Calculated properties

## SrRbAs in #129
PET-OMat-S (machine-learned potential) results
mean atomic volume: 40.6 Å³/atom

## h-BN in P63/mmc, at 8 GPa
r2SCAN+rVV10 results
mean atomic volume: 7.8 Å³/atom
observed: BN (P63/mmc) at ambient pressure: volume 9.04 Å³/atom (diffraction)